Simulation summary

1. Cd4S3Se [Pmm2]: SOGGA (remark: doubtful) long-wavelength refractive index (mean over directions) 2.641 [observed: CdSe0.25S0.75 (alloy, P63mc): refractive index 2.32 (film, transmission)]
2. Zn$_3$AsI$_3$ [Pm]: DFT-LDA mean electron effective mass 0.13 electron masses
3. Na$_4$SeS$_3$ [P3m1]: GGA-PBEsol (remark: doubtful) mean electronic relative permittivity 4.797, long-wavelength refractive index (mean over directions) 2.190
4. hafnium nickel silicide Hf$_4$NiSi [I422]: MACE-MPA-0 (machine-learned potential) bulk modulus 140 GPa
5. lead magnesium iodide Pb$_2$MgI$_6$ [P$\bar{3}$1m]: PET-OMAD-S+D3(BJ) (machine-learned potential) volume 36 Å³ per atom
6. Cs$_2$HgClBr$_3$ [Immm]: TASK mean electron effective mass 0.65 electron masses
7. calcium titanium gold germanide CaTiAu$_2$Ge [I$\bar{4}$m2]: HISS calculated band gap 0.0 eV
8. magnesium cadmium sulfide MgCdS$_2$ [P$\bar{4}$m2]: HSE calculated smallest direct gap 3.013 eV